Calculated properties

With G0W0 with spin-orbit coupling, we obtain for Ga$_{2}$TeSe [P-6m2, hexagonal] a calculated bandgap energy of 1.13 eV. Experiment gives GaTe0.5Se0.5 (alloy, monoclinic, C2/m) a band gap of 1.8 eV (nanostructure, photoluminescence).
With HSE06 hybrid DFT, we obtain for Ra3Al3N5 [C2/c] a calculated min. direct gap of 2.32 eV.
With r2SCAN meta-GGA, we obtain for Fe$_{3}$Zn$_{10}$ [Fmm2, orthorhombic] a bulk modulus of 105 GPa.
With Boltzmann equation in the hybrid HSE06, we obtain for CuAlSeS [I2$_{1}$2$_{1}$2$_{1}$, orthorhombic] a κ$_{C}$/(κ$_{P}$ + κ$_{C}$) at 300 K (phonon BTE, HSE06) of 2.58 %, a max-to-min anisotropy ratio of the phonon thermal conductivity at 300 K from HSE06 BTE calculations of 1.10, a smallest principal value of the HSE06 BTE lattice thermal conductivity tensor at 300 K of 4.60 W/m·K, a mode-averaged relative phonon linewidth ⟨Γ/ω⟩ (HSE06 + BTE, 300 K) of 2.90 % and a directionally averaged HSE06 κ$_{L}$ at 300 K of 4.9 W/m·K.
Calculations on Ba$_{2}$MnTe$_{3}$ [Pnma, orthorhombic] with Boltzmann equation in r2SCAN+rVV10 yield a relative coherence contribution to the lattice thermal conductivity at 300 K (BTE, r2SCAN) of 9.96 % and a r2SCAN BTE mode-averaged phonon linewidth normalized by frequency at 300 K of 1.42 %.
Calculations on Zr3InN [Cmcm] with r2SCAN meta-GGA yield a degree of current spin polarization (negative when minority-spin dominated) of 0.00 %, a minimum plasma frequency over all directions of 1.93 eV, a maximum directional plasma frequency ω$_{p}$,max of 5.02 eV, a resistivity × mean free path (ρλ) of 17.7 10⁻¹⁶ Ω m², a best-axis resistivity scaling figure of merit ρ$_{0}$ × λ of 9.3 10⁻¹⁶ Ω m² and a ρ × λ (worst-case axis) of 51.1 10⁻¹⁶ Ω m².
With Boltzmann equation in r2SCAN+U, we obtain for NiAsO$_{3}$ [P1, triclinic] (remark: without scattering by spins) a κ$_{L}$,max/κ$_{L}$,min at 300 K from the r²SCAN+U phonon BTE of 2.26, a smallest principal value of the lattice thermal conductivity tensor at 300 K from the Boltzmann transport equation with r²SCAN+U of 4.02 W/m·K and a r2SCAN+U direction-averaged lattice thermal conductivity κ$_{L}$ at 300 K of 6.56 W/m·K.
With HSE06 hybrid DFT, we obtain for Cu2CdGeSe3S [Cm] a calculated bandgap energy of 1.05 eV.
Calculations on FeIr [P-6m2, hexagonal] (j: 1.05, double counting: fixed, bands: r2scan, kelvin: 600) with r2SCAN+DMFT at 600 K with J = 1.05 eV and a fixed double counting yield a resistivity change with the assumed scattering rate scaled by 0.1 of 15 %, a DMFT-calculated S²/ρ in the PM phase at 600 K of 0.2 μW/(cm K²) and an electronic thermal conductivity κ$_{e}$ in the paramagnetic state at 600 K from DMFT of 25.2 W/m·K.
With r2SCAN+rVV10, we obtain for CuPt$_{2}$Se$_{4}$ [P2/m, monoclinic] a Λ$_{50}$ at 300 K (phonon BTE, r2SCAN) of 143.4 nm and a r2SCAN BTE 4ph share of heat-carrying phonon scattering at T = 300 K of 7.1 %.
Calculations on ScMn$_{6}$Sn$_{6}$ [P6/mmm, hexagonal] with r2SCAN meta-GGA yield a volume of 18.7 Å³ per atom.
Calculations on the (10-10) surface of SrGa12O19 [P63mc] with r2SCAN meta-GGA yield a specific surface energy of 1.72 J m⁻².